Relaxed structures from a DFT study of La on Sn's site in SnO2 (P42/mnm)

They can include metastable forms and reference structures, such as a clean host or a free molecule. Learned potentials proposed many of the starting structures, and made any amorphous part.

A periodic cell (LaO48Sn23, charge +1, net moment 2 μB), relaxed in DD-RSH-CAM with forces of up to 0.14 eV/Å left:
72
Lattice="9.5187 0 0 0 9.5187 0 0 0 9.6027" pbc="T T T"
O 3.833 0.944 1.601
Sn 2.406 2.445 1.598
Sn 7.036 2.478 1.603
O 0.916 3.88 1.592
O 5.64 3.875 1.603
O 3.853 5.661 1.611
O 8.57 5.681 1.601
Sn 7.07 7.109 1.598
O 5.636 8.599 1.591
Sn 2.447 7.068 1.658
O 8.536 0.977 1.769
O 1.05 8.464 1.948
Sn 4.744 0.006 3.202
O 1.415 1.486 3.174
O 6.207 1.475 3.188
O 3.294 3.308 3.215
O 8.04 3.307 3.188
Sn 4.765 4.75 3.222
Sn 9.508 4.771 3.202
O 1.528 6.121 3.233
O 6.207 6.22 3.215
O 3.393 7.987 3.233
O 8.029 8.1 3.174
Sn 0.054 9.46 3.305
O 3.8 0.916 4.797
O 8.611 0.904 4.799
Sn 2.345 2.381 4.797
Sn 7.145 2.369 4.798
O 0.866 3.807 4.797
O 5.693 3.822 4.799
O 3.87 5.645 4.795
O 8.599 5.714 4.797
Sn 2.432 7.083 4.796
Sn 7.133 7.17 4.797
O 0.982 8.533 4.795
O 5.708 8.649 4.797
Sn 0.057 9.457 6.291
Sn 4.743 0.005 6.393
O 1.414 1.487 6.421
O 6.206 1.474 6.407
O 3.295 3.309 6.378
O 8.041 3.308 6.407
Sn 4.761 4.753 6.372
Sn 9.51 4.772 6.393
O 1.53 6.122 6.361
O 6.206 6.22 6.378
O 3.393 7.985 6.361
O 8.027 8.1 6.421
O 1.049 8.465 7.649
O 8.534 0.98 7.822
Sn 2.445 7.07 7.939
O 3.833 0.945 7.993
Sn 2.408 2.447 7.995
Sn 7.035 2.479 7.99
O 0.915 3.878 8.003
O 5.638 3.877 7.99
O 3.853 5.662 7.985
O 8.57 5.681 7.993
Sn 7.068 7.107 7.995
O 5.636 8.6 8.004
Sn 4.728 0.009 9.599
O 6.235 1.465 9.597
O 1.507 1.63 9.597
O 8.05 3.279 9.597
O 3.339 3.358 9.599
Sn 4.734 4.782 9.599
Sn 9.506 4.786 9.599
O 6.157 6.176 9.599
O 1.402 6.322 9.601
O 7.885 8.007 9.597
O 3.192 8.113 9.601
La 0.331 9.184 9.595
